DFT results

At the r²SCAN+rVV10 level, BaCa2Au4 [Immm] shows a bulk modulus of 56 GPa.
According to DFT (r2SCAN), Hg$_{31}$Ba$_{7}$ [P$\bar{6}$m2, no. 187] has a density of 11.13 g/cm³, an energy above competing phases of 7 meV/atom, a cohesive energy of 1.15 eV/atom and a states at Fermi level of 0.42 per eV per atom.
At the DFT (r2SCAN) level, the (100) surface of antiperovskite Mn3InN [Pm-3m] shows a surface energy of 1.00 J/m².
According to DFT (r2SCAN), InCu$_{2}$Ca [Pmma, no. 51] has a shear modulus of 33 GPa and a Young's modulus of 86 GPa.
At the DFT (r2SCAN) level, Os$_{4}$BaSb$_{12}$ skutterudite shows a net moment of 0.00 μB per atom.
At the DFT (r2SCAN) level, Rh$_{3}$Nb$_{13}$ [Amm2, no. 38] shows a density of 9.16 g/cm³, an energy above competing phases of 43 meV/atom, a cohesive energy of 6.42 eV/atom and a states at Fermi level of 0.75 per eV per atom.
At the DFT (r2SCAN) level, SnTl$_{3}$K$_{3}$O$_{8}$ [R$\bar{3}$m, no. 166] shows a density of 6.62 g/cm³, an energy above competing phases of 1 meV/atom and a cohesive energy of 3.64 eV/atom.
According to r²SCAN+rVV10, Cu16Cd7FeSn8Te16S16 [Fmm2] has an energy of formation of -0.33 eV per atom.
According to r²SCAN+rVV10, defect chalcopyrite Al$_{2}$CdTe$_{4}$ has a bulk modulus of 33 GPa.
According to DFT (r2SCAN), Sn$_{5}$Ni$_{6}$Y$_{3}$ [Immm, no. 71] has a net moment of 0.00 μB per atom.
According to DFT (r2SCAN), Ba12La8Ti7SnNb8O60 [P3m1] has an energy of formation of -3.33 eV per atom.
At the DFT (r2SCAN) level, the (101) facet of NbTi$_{2}$Si [P4$_{2}$/n, no. 86] shows a work function of 3.94 eV.
At the DFT (r2SCAN) level, CuSrBaSi [Amm2, no. 38] shows an energy of formation of -0.27 eV per atom.
At the DFT (r2SCAN) level, Ti$_{6}$GaN$_{3}$ [P2$_{1}$/m, no. 11] shows a density of 5.30 g/cm³, an energy above competing phases of 84 meV/atom, a cohesive energy of 5.87 eV/atom and a states at Fermi level of 0.58 per eV per atom.
According to G0W0 with spin-orbit coupling, beta-gallium oxide [C2/m, no. 12] has a calculated band gap of 4.93 eV. Experimentally, it has a band gap of 4.8 eV (β, 298 K).
At the DFT (r2SCAN) level, Ag$_{4}$TlSe$_{3}$ [P4/mmm, no. 123] shows a density of 7.65 g/cm³, an energy above competing phases of 28 meV/atom and a states at Fermi level of 0.47 per eV per atom.
According to DFT (r2SCAN), Ga$_{4}$Ti$_{2}$Y [I4/mmm, no. 139] has a volume of 17.7 Å³ per atom. Measurements on Ga4Ti2Y (I4/mmm) find a volume of 17.65 Å³/atom (diffraction).
According to DFT (r2SCAN), Ag$_{3}$Ca$_{5}$ [I4/mcm, no. 140] has a density of 3.68 g/cm³, an energy above competing phases of -5 meV/atom, a cohesive energy of 2.64 eV/atom and a states at Fermi level of 0.64 per eV per atom.
According to r²SCAN+rVV10, Rh$_{3}$EuB [Pm$\bar{3}$m, no. 221] has a shear modulus of 76 GPa and a Young's modulus of 200 GPa.
At the DFT (r2SCAN) level, a neutral Zn vacancy in Au3Zn [Cmce] shows a change of the net moment by a vacancy of 0.00 μB.
At the G0W0@r²SCAN (with r²SCAN's spin-orbit coupling added) level, Y2Zr2O7 [Fd-3m] shows a calculated least direct gap by G0W0 with spin-orbit coupling of 4.96 eV and a calculated excess of the least direct gap over the band gap by G0W0 with spin-orbit coupling of 0.02 eV.
At the DFT (r2SCAN) level, ScHf2Sb [I-4] shows a mean surface energy of the equilibrium shape of 1.42 J/m², a share of the equilibrium shape on its main form of face of 33.6 %, a flatness of the equilibrium shape of 1, an elongation of the equilibrium shape of 1.11, a sphericity of the equilibrium shape of 0.96 and a formation energy of a 5 nm particle of -0.274 eV per atom.
At the r²SCAN+rVV10 level, the (100) surface of BaEr2Se4 [Pnma] shows a surface energy of 0.71 J/m².
At the r²SCAN+rVV10 level, CsPbIBr2 [P4/mbm] shows a bulk modulus of 21 GPa.